Simulation summary

Crystal, Space group, Case, Method, Remark, Result, measured
Cd₂Hg₄STe₅, #156, "ε = +1.5% along [11̄00], all other strain components zero", r2SCAN+SOC, -, computed band gap 0.00 eV, -
YSAt, #11, -, PET-MAD-S 1.6 (machine-learned potential), -, lowest optical phonon at the zone centre (negative if imaginary) 38.38 cm⁻¹, -
MgBeSe₂, #8, -, PBEsol, -, shear modulus (Hill average) 26.23 GPa; Young's modulus (Hill average) 68.84 GPa; Poisson's ratio (Hill average) 0.312; longitudinal speed of sound in a polycrystal 5.054 km/s; transverse speed of sound in a polycrystal 2.642 km/s, -
Ti3Sn, Pm-3m, -, HSEsol, doubtful, mean Fermi velocity 2.204 10⁵ m/s, -
CaMgSe₂, #166, -, AM05, -, bulk modulus 57 GPa, -
CsLiZnO₂, #156, -, PET-OMAD-S (machine-learned potential), -, volume 14.4 Å³/atom, -
SrAl₂GaSi, #107, -, HSE06, -, density of states within about 0.2 eV of the Fermi level 0.425 states/eV per atom, -
Ba₃Sc₄O₉, #146, same cell size and shape as Ba₃Y₄O₉, HSE06, -, computed band gap 4.81 eV, -
CsRbPb₂Br₆, #31, -, MACE-MPA-0 (machine-learned potential), -, transverse speed of sound in a polycrystal 1.058 km/s; elastic Debye temperature 103.3 K, -
ZrTi₃Au₄Al₄, #12, -, PET-OMat-S (machine-learned potential), -, formation energy -0.55 eV/atom, -
RbMgH₂F, #123, -, PBEsol, -, electron effective mass 0.39 m_e, -
Au₂AgZn, #123, 4 GPa, r2SCAN+SOC, -, computed band gap 0.00 eV, -
Zr₂GaP, #166, -, PBEsol, doubtful, resistivity from phonons at 300 K (in the basal plane) 56.51 μΩ cm; resistivity from phonons at 300 K (along c) 87.78 μΩ cm; electron-phonon coupling constant λ 0.345; electrons' mean free path at 300 K 7.961 nm, -
Hf₂Mo₂C₃, #139, -, PBEsol, -, elastic constant C33 559.2 GPa; elastic constant C44 145.2 GPa; Poisson's ratio (Hill average) 0.233; longitudinal speed of sound in a polycrystal 6.566 km/s; transverse speed of sound in a polycrystal 3.876 km/s; elastic Debye temperature 553.6 K, -
MgScPt₂Ga₂, #164, -, PET-MAD-S 1.6 (machine-learned potential), -, lowest optical phonon at the zone centre (negative if imaginary) 28.95 cm⁻¹, -
zinc(II) selenide, #225, -, optB88-vdW, -, volume 19.7 Å³/atom, ZnSe (F-43m): volume 22.55 Å³/atom (diffraction)
RuCo₄Al₅, #123, -, HSE06, doubtful: it includes the strain energy of another functional's geometry, formation energy -0.53 eV/atom, -
Na₃Cu₂AuC₆, #12, -, r²SCAN, -, volume 17.3 Å³/atom, -
Ca₂Au₃Si, #166, -, vdW-DF2, -, formation energy -0.57 eV/atom, -
Pb₅S₂Se₂Te, #160, under uniaxial strain of +2% in the [0001] direction, HSE06, -, volume 29.4 Å³/atom, -
Sr2LaNbO6, C2/m, -, PBEsol, without LO-TO splitting, highest zone-center phonon 748 cm-1, -
Sr₂K₂NiO₂Se₂, #139, -, HISS, -, largest spin moment on one atom 1.776 μB, -
GaBAs₂, #160, 5 GPa, HSE06, -, computed smallest direct gap 1.317 eV, -
SiGe₃N₄O₂, #1, -, HSE06+BSE, -, refractive index at 589 nm with excitons 2.061, -
InB₃N₂As₂, #156, -, HSE06, -, lowest optical phonon at the zone centre (negative if imaginary) -124.4 cm⁻¹, -
MoIr5, Cmmm, at 12 GPa, PET-OMat-S (machine-learned potential), -, volume 14.2 Å³/atom, -
SrAu₂MgSn, #119, -, r²SCAN, -, density 8.588 g/cm³; mean distance to the nearest neighbour 2.899 Å; lattice constant a 4.464 Å; lattice constant c 12.12 Å; mean distance from the Mg site to its 4 nearest neighbours 2.780 Å, -
wurtz-stannite Cu₂CdSiS₄, -, -, HSE06, -, computed band gap 2.35 eV, "band gap 2.45 eV (wurtz-stannite, 300 K, indirect)"
strontia, #194, same cell size and shape as BaO, r²SCAN, -, mean distance to the nearest neighbour 2.741 Å; mean distance from the Sr site to its 6 nearest neighbours 2.741 Å, -
Ba₂Ge, #225, -, PBEsol, -, bulk modulus 23 GPa, -
NbTi₂Ru, #123, -, HSE06, doubtful: it includes the strain energy of another functional's geometry, formation energy -0.46 eV/atom, -
Ti₂Ge, #139, -, HISS, -, volume 15.5 Å³/atom, -